Crystal & Space group & System & Functional & Result \\
\hline
Na$_{4}$WO$_{5}$ & No. 79 & - & r2SCAN & E$_{form}$ -2.17 eV/atom \\
Ag2ReCl6 & R-3 & element: Ag & PET-OMat, harmonic (on a structure that the potential relaxed and DFT didn't) & wavenumber of the lowest-lying q = 0 optical phonon computed with an ML potential (negative for an unstable mode) 11 1/cm; ω$_{max}$(Γ) (MLIP, no LO-TO splitting) 317 1/cm; lowest phonon frequency at cell-doubling wavevectors from a machine-learning potential (negative if imaginary) 6 1/cm; MLIP minimum phonon frequency ω$_{min}$ (negative if imaginary, otherwise 0) 0 1/cm; phonon ω$_{max}$ (MLIP) 318 1/cm; average phonon frequency from a machine-learning interatomic potential 138 1/cm \\
NbIBr3 & Cm & - & HSE06 & calculated E$_{gap}$ 0.94 eV \\
Mn2ReO6 & P42/mnm & - & r2SCAN+rVV10 & average volume per atom 10.3 Å3/atom \\
BaSrRu2O6 & P4/mmm & - & r2SCAN & E$_{form}$ -2.02 eV/atom \\
MgHAsO$_{4}$ & No. 6 & - & r2SCAN & shear modulus 109 GPa; Young's modulus 262 GPa \\
Li$_{2}$BO & No. 164 & - & PBE & net magnetization 0.00 Bohr magnetons per atom \\
vanadium(III) oxyfluoride & No. 84 & - & r2SCAN+U & E$_{form}$ -2.85 eV/atom \\
LaBiOSe$_{2}$ & No. 164 & - & a Pourbaix diagram (r2SCAN+rVV10, with tabulated energies of ions and oxides) & worst-case fractional loss of atoms except O and H by dissolution or volatilisation at pH 7 for potentials from −0.7 to 0.7 V 75 %; volume ratio of oxygen-containing solid products to the parent phase at its least stable potential between −0.7 and 0.7 V at pH 7 0.0; max. ΔG$_{pbx}$ (pH 7, −0.7 to 0.7 V) 0.56 eV/atom \\
Na$_{2}$ThN$_{2}$ & No. 164 & - & HSE06 & calculated E$_{gap}$ 2.79 eV \\
LuScN$_{2}$ & No. 123 & - & r2SCAN+rVV10 & average volume per atom 12.3 Å3/atom \\
YCuZn & No. 62 & - & r2SCAN & net magnetization 0.00 Bohr magnetons per atom \\
Sm$_{3}$Lu$_{3}$MoTe$_{2}$ & No. 189 & - & the Hubbard-I limit (on PBEsol, with multiplets scaled to measurement) & unoccupied 4f level position (E$_{F}$ = 0) 0.47 eV; lanthanide valence in the Hubbard-I approximation 3 \\
MgCdSe2 & Pna21 & - & HSE06 & calculated E$_{gap}$ 2.59 eV \\
lithium chromium oxide & No. 12 & - & r2SCAN+U & E$_{form}$ -2.36 eV/atom \\
ScNiB2 & Pnma & no spin & r2SCAN & average volume per atom 10.3 Å3/atom \\